{"compound": "monoclinic Ta-W-Mo compound TaWMo2", "space_group": "P2/m", "system": "-1% biaxial strain parallel to (001)", "method": "SevenNet-l3i5 (machine-learned potential)", "volume [Å³ per atom]": 16}
{"compound": "orthorhombic CuHfTiSb3 (copper hafnium titanium antimonide)", "space_group": "Pmm2", "method": "PET-OMat-S (machine-learned potential)", "volume [Å³ per atom]": 21}
{"compound": "hexagonal LiNbS2 (lithium niobium sulfide)", "space_group": "P-6m2", "system": "-1.5% biaxial strain parallel to (0001)", "method": "PBE", "volume [Å³ per atom]": 16, "experiment": "unstrained LiNbS2 (P63/mmc): volume = 15.49 Å³/atom (diffraction)"}
{"compound": "rhombohedral Ge9Si", "space_group": "R3m", "system": "+3% biaxial strain parallel to (10-10)", "method": "GFN1-xTB (tight binding)", "volume [Å³ per atom]": 25}